formula & symmetry & system & experiment & theory & V/N [Å^3/atom] \\
\hline
AgInI2 & I4/mcm & - & - & r²SCAN & 33.9 \\
CsScCl$_4$ & P4$_2$/nmc & ε$_{biax}$ = -2% in the (001) plane & - & GGA-PBEsol & 36.0 \\
zircon-type LuVO4 & I41/amd & +4.5% uniaxial strain along [001] & unstrained LuVO4 (I41/amd): volume = 12.80 Å³/atom (298 K, diffraction) & r²SCAN & 13.0 \\
WMoGeSi$_3$ & Amm2 & - & - & PET-MAD-S 1.6 (machine-learned potential) & 13.7 \\
Ge$_4$Sn & I$\bar{4}$m2 & - & - & r²SCAN & 25.2 \\
tetragonal Cu$_2$S & - & - & volume = 15.02 Å³/atom (diffraction) & PET-OMat-S (machine-learned potential) & 14.8 \\
LaYTaNbO$_8$ & P2 & ε$_{biax}$ = +1.5% in the (001) plane & - & GGA-PBE & 13.5 \\
NbW$_3$S$_7$Se & P3m1 & uniaxial [11$\bar{2}$0] strain of +1.6% & - & rev-vdW-DF2 & 18.8 \\
NbVN$_2$ & P$\bar{6}$2m & - & - & GGA-PBEsol & 9.6 \\
SnSi$_3$ & P3m1 & at 1.5 GPa & - & GGA-PBEsol & 22.6 \\
TiReSi & P-62m & +3% uniaxial strain along [0001] & - & SevenNet-l3i5 (machine-learned potential) & 14.6 \\
SiGe & P$\bar{6}$m2 & uniaxial [11$\bar{2}$0] strain of -0.8% & - & GGA-PBE & 21.9 \\
Sn$_2$Si$_3$Ge$_4$C & P3m1 & - & - & GGA-PBE & 22.5 \\
MnNi$_2$Al & Fm$\bar{3}$m & uniaxial [001] strain of +3% & - & GGA-PBEsol & 11.7 \\
MgZn2O3 & R3 & - & - & MACE-MPA-0 (machine-learned potential) & 12.3 \\
Pd2TeSe3 & P21 & - & - & PET-OMat-S (machine-learned potential) & 21.8 \\
LiBeP & P4/nmm & - & volume = 13.15 Å³/atom (diffraction) & GGA-PBEsol & 12.9 \\
Mn2P2S3Se3 & R3 & - & - & r2SCAN+rVV10 & 21.8 \\
TlPO$_3$ & P$\bar{4}$2$_1$c & uniaxial [001] strain of +1% & - & SevenNet-l3i5 (machine-learned potential) & 17.5 \\
anatase-type SnO$_2$ & I4$_1$/amd & at 9 GPa & SnO2 (P42/mnm) at ambient pressure: volume = 11.91 Å³/atom (diffraction) & PET-OMAD-S (machine-learned potential) & 13.0 \\
LaAlPb & I41md & - & - & PET-MAD-S 1.6 (machine-learned potential) & 27.9 \\
Na$_3$BiSe$_3$ & P2$_1$3 & at 0.5 GPa & - & GGA-PBE & 25.7 \\
WMo & C2/m & uniaxial [010] strain of +1% & - & GGA-PBEsol & 15.6 \\
Ta$_6$NbC$_7$ & Immm & - & - & r2SCAN+rVV10 & 11.1 \\